Simulation summary

Compound  Symmetry  Case  Functional  Remark  Result  experimental value
GeTaVS6  -  2D sheet, +6% uniaxial strain in its plane, at right angles to a shortest lattice vector  GGA-PBE  -  ionization potential (IP) 5.8 eV  -
Mg3Al2S6  R3  -  r²SCAN  -  density ρ 2.102 g cm⁻³; mean nearest-neighbour distance 2.294 Å; a-axis length 6.846 Å; lattice constant c 18.64 Å; average Mg-site bond length (4 nearest neighbors) 2.436 Å  -
YZr4Ni5Sn5  R3m, #160  -  GGA-PBE  -  maximum local spin moment 0.000 μB  -
YScO3  P63/mmc, #194  -  PBE0  -  calculated minimum direct band gap 5.688 eV  -
Hf3VCN3  Amm2, #38  +3% shear strain between [010] and [001]  GGA-PBE  -  average DOS within approximately ±0.2 eV of the Fermi level 0.363 states/eV per atom; spin polarization around the Fermi energy 12.74 %; maximum local spin moment 0.941 μB; E_strain 4.808 meV per atom; τ_shear 4.492 GPa  -
ordered Al0.5In0.5N  P3m1, #156  -  PBE+D3(BJ)  -  volume 11 Å^3/atom  -
TiNbN2  P2/m, #10  -  PET-OMat-S (machine-learned potential)  without LO-TO splitting  top zone-centre optical mode 572 1/cm  -
Cd3SeTe2  P3m1, #156  at 6 GPa  PET-MAD-S 1.6 (machine-learned potential)  -  volume 30 Å^3/atom  -
ordered HfS0.5Se1.5  P3m1, #156  -  optB88-vdW  doubtful: it includes the strain energy of another functional's geometry  heat of formation -1.5 eV/atom  -
tetragonal SrWO4  -  -  WC  -  harmonic average of the effective mass of holes over crystal directions 2.458 m_0  -
B6N5Sb  R32  -  GFN1-xTB (tight binding)  doubtful: it relaxed to a cell whose proportions differ from the given one's by over 8%  volume 10 Å^3/atom  -
In2Al4Sb3As3  Cm, #8  -  r²SCAN  -  density ρ 4.630 g cm⁻³; mean nearest-neighbour distance 2.556 Å; a-axis length 14.20 Å; cell length b 4.269 Å; lattice constant c 12.11 Å; conventional-cell β 115.0 °  -
MnCoFe6  R-3m, #166  -  GGA-PBEsol  -  average DOS within approximately ±0.2 eV of the Fermi level 0.970 states/eV per atom; spin polarization around the Fermi energy 31.58 %; maximum local spin moment 2.328 μB  -
Al4PN3  P-43m, #215  -  AM05  -  heat of formation -1.0 eV/atom  -
SrBaTi2O6  Amm2, #38  -  rigid-ion Morse (force field)  doubtful  volume 12 Å^3/atom  -
Chevrel phase LuMo6S8  -  +2.4% biaxial strain in the (0001) plane  PET-OMat-S (machine-learned potential)  -  volume 19 Å^3/atom  -
MnBr2  P42/mnm, #136  -  rev-vdW-DF2  not the ground state  density ρ 4.464 g cm⁻³; mean nearest-neighbour distance 2.647 Å; a-axis length 6.380 Å; lattice constant c 3.925 Å; average Mn-site bond length (4 nearest neighbors) 2.647 Å  MnBr2 (hexagonal, P-3m1): density = 4.39 g/cm³
K3LiCr2O8  P-3m1, #164  -  GGA-PBE  doubtful: it includes the strain energy of another functional's geometry  heat of formation -2.0 eV/atom  -
MoReS2Te2  Imm2, #44  -1% biaxial strain in the (010) plane  r²SCAN  -  average DOS within approximately ±0.4 eV of the Fermi level 0.363 states/eV per atom; E_strain 1.889 meV per atom; ⟨σ∥⟩ (tension positive) -1.382 GPa  -
Pb3CdSSe3  R3m  +2% biaxial strain in the (0001) plane  GGA-PBEsol  -  electron effective mass 0.12 m_0  -
ordered Al0.75In0.25P  P-43m, #215  -1% uniaxial strain along [001]  B3LYP  -  calculated minimum direct band gap 2.957 eV  -
Co2Ni2Al3  R-3m, #166  +2.4% biaxial strain in the (0001) plane  GGA-PBEsol  doubtful  maximum local spin moment 0.023 μB; E_strain 25.48 meV per atom; ⟨σ∥⟩ (tension positive) 7.598 GPa; spin polarization around the Fermi energy -42.73 %  -
Hf3Ni2Si3  Cmcm, #63  -  GGA-PBEsol  -  largest Hf–ligand distance in the first coordination shell 3.389 Å  -
SrCuVF6  P-31c, #163  -  PBE+U  -  heat of formation -3.1 eV/atom  -
Pt2PdNiSi4  Pm, #6  -  MACE-MPA-0 (machine-learned potential)  without LO-TO splitting  top zone-centre optical mode 392 1/cm  -
BiIn2SbTe6  R3m, #160  -1% biaxial strain in the (001) plane  SevenNet-0+D3(BJ) (machine-learned potential)  -  E_strain 1.014 meV per atom; ⟨σ∥⟩ (tension positive) -0.522 GPa  -
GaAsP2S6  P21, #4  -  HSE06@PBE  -  calculated energy gap 1.5 eV  -
BiSeCl  Pnma, #62  at 4.5 GPa  GGA-PBE  without LO-TO splitting  top zone-centre optical mode 218 1/cm  -
WRu  Imma  -  MACE-MPA-0 (machine-learned potential)  -  energy relative to the ordered R-3m structure -47.66 meV per atom  -
L12 Fe3Pt  Pm-3m  +1% biaxial strain in the (001) plane  r²SCAN  -  magnetic moment 2.3 μB per atom  unstrained Fe3Pt (Cu3Au type, Pm-3m): saturation moment per atom = 2.24 μB (0 K, ordered state)
ZrSnS2Se2  -  2D sheet, -2% uniaxial strain along a shortest lattice vector  GGA-PBE  -  calculated energy gap 0.0 eV  -
cubic perovskite SrNbO3  Pm-3m  -  GGA-PBEsol  -  volume 13 Å^3/atom  SrNbO3 (Pnma): volume = 13.07 Å³/atom (diffraction)